## calcite-type magnesium carbonate
PET-OMat-S (machine-learned potential) results
mean atomic volume: 9.6 Å^3/atom
measured: volume 9.31 Å³/atom (297 K, diffraction)

## Si5C3Ge2 in Imm2, No. 44, ε_biax = +1% in the (001) plane
r2SCAN results
mean atomic volume: 14.1 Å^3/atom

## Pb6SnS7 in R-3, No. 148, ε_[11-20] = -2%, uniaxial
PBE results
mean atomic volume: 27.1 Å^3/atom

## CuPH4 in Cmmm, at 4 GPa
optB86b-vdW results
mean atomic volume: 7.7 Å^3/atom

## rutile (titanium dioxide), ε_[001] = +1%, uniaxial
PBE results
mean atomic volume: 10.7 Å^3/atom
measured: unstrained TiO2 (P42/mnm): volume 10.41 Å³/atom (diffraction)

## Zr4In2CN in P-3m1
PET-OMat-S (machine-learned potential) results
mean atomic volume: 18.1 Å^3/atom

## ZrTaNb2N4 in P-6m2, No. 187, ε_[0001] = +3%, uniaxial
PBEsol results
mean atomic volume: 10.9 Å^3/atom

## Pt4SSe4Te3 in Cm, +3.6% biaxial strain in the (001) plane
r²SCAN+D3(BJ) results
mean atomic volume: 23.5 Å^3/atom

## ZrV2SSe5 in P3m1, No. 156, ε_biax = -1.2% in the (0001) plane
PBE+D3(BJ) results
mean atomic volume: 19.9 Å^3/atom

## tantalum pentoxide in Cmmm, No. 65, ε_biax = +1.5% in the (001) plane
PET-OMAD-S (machine-learned potential) results
mean atomic volume: 14.2 Å^3/atom
measured: unstrained Ta2O5 (Pmmm): volume 12.73 Å³/atom (diffraction)

## CuAu-I ordered InGaAs2 in P-4m2
PBEsol results
mean atomic volume: 25.4 Å^3/atom

## SnSiC2 in P-4m2, -1% biaxial strain in the (100) plane
PET-OMat-S (machine-learned potential) results
mean atomic volume: 13.0 Å^3/atom